## hexagonal LiBaBi (P-6m2)
PBE results
C33: 54.42 GPa
C44: 13.63 GPa
ν (Hill average): 0.217
speed of sound (longitudinal, polycrystalline): 2.969 km/s
v_t (polycrystal): 1.785 km/s
Debye temperature (elastic): 181.1 K

## rhombohedral Co2CuAl2 (R-3m), (0001) biaxial strain, ε_∥ = -3.6%, ε_⊥ = 0
PET-OMat-S (machine-learned potential) results
total energy per atom referenced to zero strain: 34.05 meV per atom
average in-plane stress (tensile positive): -13.02 GPa

## hexagonal CsCuCl3 (P6_3/mmc)
PET-OMat-S (machine-learned potential) results
cell volume per atom: 27.9 Å^3/atom
observed: CsCuCl3 (P6122): volume 26.94 Å³/atom (diffraction)

## orthorhombic CsCrNb2O7 (Pmc2_1)
PBE+U results
magnetic moment per atom: 0.27 Bohr magnetons per atom